Computed values

Compound; Symmetry; System; experiment; Theory; Calculated Eg [eV]
tungsten molybdenum silicide (W2MoSi6); C222, no. 21; (001) facet, 19.8-Å-thick slab; -; DFT (PBE); 0.0
hafnium titanium carbide (Hf2TiC3); I4/mmm, no. 139; -; -; r2SCAN meta-GGA; 0.0
rhombohedral boron nitride; -; freestanding sheet, 4 monolayers; BN (R3m): optical gap 6.15 eV (film, 1 layer, 4 K, deep-UV reflectance contrast); HSE06 hybrid DFT; 5.4
alpha-molybdic oxide; Pnma, no. 62; freestanding sheet, 1L; bulk MoO3 (Pnma): band gap 2.9 eV (crystalline); GLLB-SC; 3.5
PbSbO2Br(100); I4mm, no. 107; 3.9-Å-thick slab; bulk PbSbO2Br (alloy, I4/mmm): band gap 2.67 eV (UV/Vis diffuse reflectance); RPBE; 2.4
Li8H6O6BrCl; Pm, no. 6; -; -; HSE06@PBE; 6.3
inverse Heusler Mn2CoSi(110); -; 7.9-Å-thick slab; -; r2SCAN meta-GGA; 0.0
hafnium molybdenum carbide (HfMoC); P3m1, no. 156; (11-20) facet, 7.8-Å-thick slab; -; DFT (PBE); 0.0
Sn2PtS3Se3; Cm, no. 8; -; -; HSE06@PBE; 1.6
wurtzite aluminium antimonide(10-10); -; 11.3-Å-thick slab; bulk AlSb (sphalerite, F-43m): band gap 1.58 eV (300 K, indirect); HSE06@PBE; 1.6
Sc2SeTe2; R-3m, no. 166; freestanding sheet, 1L; -; optB86b-vdW; 0.2
α-tellurium(IV) oxide(001); -; 11.2-Å-thick slab; bulk TeO2 (α, P41212): optical gap 3.75 eV; DFT (PBE); 3.0
scandium manganese aluminum carbide (Sc2MnAlC); P4/mmm, no. 123; -; -; DFT-LDA; 0.0
WMo; -; (001) film, about 10 Å thick ({211} on the underlying cubic axes), with Nb for the outermost W; -; r2SCAN meta-GGA; 0.0
PdAu; -; (001) film, about 12 Å thick ({111} on the underlying cubic axes); -; WC; 0.0
HgZnSeTe(11-20); R3m, no. 160; 4.3-Å-thick slab; -; HSEsol; 2.4
Bi2VSbO8; P-1, no. 2; -; -; HSE03; 2.0
cesium platinum carbide (Cs2PtC2); P-3m1, no. 164; (11-20) facet, 11.5-Å-thick slab; -; HSE06@PBE; 1.6
Sc2AlIn2GaN6; C2, no. 5; -; -; DFT (PBE); 2.3
2H-SnS2; P-3m1; sheet, 2 layers; SnS2 (P-3m1): band gap 2.27 eV (monolayer); HSE06@PBE; 2.3
intermetallic Co2NiFe; P4/mmm, no. 123; -; -; DFT (PBE); 0.0
LuIn3; Pm-3m; (111) surface, 10.4 Å film; bulk LuIn3 (Pm-3m): band gap 0 eV (a metal, no gap); revPBE+D3(BJ); 0.0
Sn2SeS3; P-3m1, no. 164; freestanding sheet, 3 monolayers; -; r2SCAN+rVV10; 1.5
Cs2O (cesium monoxide); R-3m, no. 166; -; band gap 2.0 eV (approximate); HSE06@PBE; 1.8